Simulation summary

Compound & Symmetry & Case & experiment & Method & Remark & Result \\
\hline
hexagonal LiCdAs & P6_3mc & - & - & PET-OMAD-S (machine-learned potential) & - & stiffness matrix element C44 20.36 GPa; Voigt-Reuss-Hill Poisson ratio ν_VRH 0.295; aggregate compressional wave velocity VP 3.838 km/s; speed of sound (shear waves, polycrystal) 2.069 km/s; Debye temperature ΘD from the average sound velocity 253.2 K \\
HfCoGe2Si2 & R3m & - & - & PBEsol & without LO-TO splitting & ω_max(Γ) 427 cm-1 \\
pyrite-type GeN2 & Pa-3 & at 5 GPa & GeN2 (Pa-3) at ambient pressure: a = 4.67 Å & r2SCAN & - & length of lattice vector a 4.651 angstrom; density 6.644 g cm⁻³; mean nearest-neighbour (NN) spacing 1.632 angstrom; shortest Ge–neighbor distance in the first coordination shell 1.997 angstrom; maximum first-shell bond length around germanium 1.997 angstrom; volumetric strain -1.734 % \\
wurtzite aluminium phosphide & - & at 3 GPa & AlP (phase not stated) at ambient pressure: band gap = 2.45 eV (approximate) & r2SCAN0 & - & calculated E_gap 3.55 eV \\